Simulation summary

Calculations on a Hf dopant on a Ga site in full-Heusler FeCo<sub>2</sub>Ga (25% Hf) with optB86b-vdW+SOC yield a N(E) within ~0.4 eV of E<sub>F</sub> of 0.714 states/eV per atom, a net spin magnetization integrated over the cell of 19.98 μ_B, a max. atomic spin moment m<sub>s</sub> of 2.816 μ_B and a maximum absolute m<sub>orb</sub> over all atomic sites of 0.064 μ_B.
With GGA-PBEsol, we obtain for Ba2TaNbO6 in Fm-3m a formation energy of -2.96 eV atom⁻¹.
Calculations on a Mg dopant on a Cd site (next to 1 Se and 3 Te) in Cd<sub>2</sub>SeTe in #156 (1 in 16) with MACE-MPA-0+D3(BJ) (machine-learned potential) yield an energy of substitution of -1.01 eV.
With GGA-PBEsol, we obtain for the Fe<sub>5</sub>Ga(100) surface in #12 (3.4 Å film) a γ<sub>surf</sub> of 2.75 J m-2.
With HSE, we obtain for a (010)-oriented NaLiZnSe2 surface in C2/m (6.1 Å film) a theoretical bandgap energy of 2.07 eV.
Calculations on Hf<sub>2</sub>PdSi<sub>2</sub> in #71 with r²SCAN yield a N(E) within ~0.2 eV of E<sub>F</sub> of 0.492 states/eV per atom.
Calculations on NbMo<sub>2</sub>N<sub>3</sub> in #182 with GGA-PBEsol yield a polycrystalline transverse sound velocity of 4.941 km/s and a Debye temperature from elastic constants of 756.6 K.
With GGA-PBEsol, we obtain for Gd<sub>6</sub>AsO<sub>8</sub> in #8 (far pair) (remark: doubtful: the cells may differ in a second way, such as a distortion that only some of them made, so their differences needn't come from the stated change) a pair interaction energy E<sub>int</sub> (negative values indicate attraction) of -4.721 eV.
Calculations on the BiAlO<sub>3</sub>(001) surface in #54 (9.8 Å film) with HSE yield an ionization energy of 5.89 eV.
With r²SCAN, we obtain for Ge substituting for Al (12-fold site) in Ti6Ni7Al16 in Fm-3m (1 in 16) a length of lattice vector a of 11.72 Å, an average of the 12 shortest interatomic distances from the doping site of 2.681 Å and a change in average atomic volume of -0.245 %.
With HSE, we obtain for the (10-10) surface of Hf3PtAl3Ge2 in P-62m (11.7 Å film) a work function Φ of 3.65 eV.
Calculations on MoPt3Pd3 in P63/m with EAM (force field) yield a bulk elastic modulus of 219 GPa.
Calculations on a neutral Si vacancy in CaRuFeSi2 in I-4m2 (25-atom cell) with r2SCAN+rVV10 (remark: doubtful: the cells may be in different spin or electronic states, so their differences needn't come from the stated change) yield a N(E) within ~0.4 eV of E<sub>F</sub> of 0.573 states/eV per atom.
Calculations on the LiSeAsS(010) surface in #8 (13.2 Å film) with PET-OMat-S+D3(BJ) (machine-learned potential) yield a γ<sub>surf</sub> of 0.43 J m-2.
Calculations on Mg<sub>7</sub>PbGe<sub>4</sub> in #8 (far pair) with GGA-PBEsol yield a N(E) within ~0.4 eV of E<sub>F</sub> of 0.282 states/eV per atom.
Calculations on a Zn dopant on a Ge site in Mo<sub>4</sub>GaGeC<sub>2</sub> in #187 (1 in 4) with r2SCAN+SOC (remark: doubtful: it includes the strain energy of another functional's geometry) yield an energy of substitution of 0.00 eV.
With HSE, we obtain for the BiGaTeO<sub>6</sub>(11-20) surface in #149 (7.8 Å film) a theoretical smallest valence-to-conduction band gap at the same k-point of 3.555 eV. Experiment gives bulk BiGaTeO6 (P312) a band gap of 3.49 eV (298 K, UV-vis diffuse reflectance).
With GGA-PBEsol, we obtain for the Ir<sub>5</sub>Rh<sub>4</sub>(001) surface in #71 (22.8 Å film) a theoretical bandgap energy of 0.00 eV.
With N12, we obtain for Co<sub>2</sub>AlSi in #4 a magnetization M of 0.20 μB per atom.
Calculations on Y3BiO7 in Cmcm with GGA-PBEsol (remark: doubtful) yield a theoretical largest energy gap near the Fermi level of 1.344 eV.
Calculations on a Nb dopant on a Hf site in HfTe<sub>3</sub> (hafnium tritelluride) in #11 (1 in 8) with HSE06+D3(BJ) yield a N(E) within ~0.4 eV of E<sub>F</sub> of 0.217 states/eV per atom.
Calculations on the Ti<sub>2</sub>NbIn(110) surface in #123 (4.7 Å film) with r2SCAN+SOC yield a theoretical bandgap energy of 0.00 eV.
Calculations on Zr<sub>3</sub>Rh<sub>2</sub>PdAl<sub>3</sub> in #189 with r²SCAN yield a formation energy of -0.90 eV atom⁻¹.
With GGA-PBEsol, we obtain for Ba<sub>3</sub>SrHf<sub>2</sub>Se<sub>8</sub> in #6 a formation energy of -1.69 eV atom⁻¹.
With r²SCAN, we obtain for a Cd dopant on a Mg site (next to 4 Ir, 4 Li and 6 Mg) in Li<sub>2</sub>MgIr in #215 (1 in 8) a length of lattice vector a of 6.158 Å, an average of the 14 shortest interatomic distances from the doping site of 2.923 Å and a change in average atomic volume of 0.235 %.
With GGA-PBEsol, we obtain for a (110) film of Rh8Pt (about 11 Å thick ({100} on the underlying cubic axes), with Co for the outermost Rh) a theoretical bandgap energy of 0.00 eV.
With r²SCAN, we obtain for the YCoSi(100) surface in #129 (5.9 Å film) a γ<sub>surf</sub> of 1.76 J m-2.
With DFT-LDA, we obtain for the YCoSb<sub>2</sub>(101) surface in #129 (7.8 Å film) a magnetization M of 0.09 μB per atom.
Calculations on a neutral missing Co atom (next to 10 Co and 2 Ge) in Co<sub>8</sub>Ge in #139 (27-atom cell) with r²SCAN yield a N(E) within ~0.4 eV of E<sub>F</sub> of 0.756 states/eV per atom, a spin polarization around the Fermi energy of -61.57 %, a net spin magnetization integrated over the cell of 40.93 μ_B and a max. atomic spin moment m<sub>s</sub> of 1.935 μ_B.
With WC, we obtain for the (11-20) surface of LaCrAs2 in R-3m (6.0 Å film) a N(E) within ~0.2 eV of E<sub>F</sub> of 0.677 states/eV per atom, a spin polarization around the Fermi energy of 55.65 % and a max. atomic spin moment m<sub>s</sub> of 3.712 μ_B.
With r²SCAN, we obtain for a neutral missing F atom (site 5 of 6) in CaTl<sub>2</sub>HgF<sub>6</sub> in #1 (30-atom cell) a net spin magnetization integrated over the cell of 1 μ_B and a max. atomic spin moment m<sub>s</sub> of 0.250 μ_B.
With GGA-PBEsol, we obtain for Pd<sub>3</sub>AuZn<sub>4</sub> in #123 (remark: without LO-TO splitting) a top zone-centre optical mode of 211 1/cm.